Benchmark for Na2MgSiO4 (Pc)

Volume: calculated: r²SCAN+rVV10 12.41 Å³/atom; r2SCAN 12.58 Å³/atom; the RPA on the volume (on PBEsol's orbitals) 12.7 Å³/atom; HSE06 12.67 Å³/atom; PBE 13.07 Å³/atom; MACE-MPA-0 (machine-learned potential) 13.19 Å³/atom | experiment: 12.65 Å³/atom (diffraction)